{"compound": "SF6", "space_group": "P-3m1", "method": "r²SCAN+rVV10", "bulk modulus [GPa]": 13, "experimental value": "SF6 (phase not stated): bulk modulus 2.62 GPa"}
{"compound": "Rb3Li2GaMo4O16", "space_group": "I-42d", "method": "r²SCAN+U", "bulk modulus [GPa]": 27}
{"compound": "MgPd", "space_group": "Pnma", "method": "DFT-LDA", "bulk modulus [GPa]": 106}
{"compound": "defect chalcopyrite HgGa2S4", "space_group": "I-4", "method": "r²SCAN", "bulk modulus [GPa]": 44, "experimental value": "bulk modulus 48.1 GPa (defect chalcopyrite, powder, high-pressure experiment)"}
{"compound": "Ti3Nb2O10", "space_group": "P4_2/mnm", "method": "r²SCAN+U", "bulk modulus [GPa]": 202}
{"compound": "ZnAl3GeN5", "space_group": "P1", "method": "r²SCAN", "bulk modulus [GPa]": 201}
{"compound": "In4W6N9", "space_group": "P-62m", "method": "r²SCAN+rVV10", "bulk modulus [GPa]": 127}
{"compound": "MnRu2Ga3", "space_group": "P4/mmm", "method": "r²SCAN", "bulk modulus [GPa]": 161}
{"compound": "Mg2Al2Se5", "space_group": "P-3m1", "method": "r²SCAN+rVV10", "bulk modulus [GPa]": 40}
{"compound": "Nb6I13F", "space_group": "Cc", "method": "r²SCAN+rVV10", "bulk modulus [GPa]": 15}
{"compound": "Rh5Pd3Sn2", "space_group": "R-3m", "method": "r²SCAN", "bulk modulus [GPa]": 204}
{"compound": "(H3O)NH4Ge2I6", "space_group": "R3", "method": "r²SCAN+rVV10", "bulk modulus [GPa]": 13}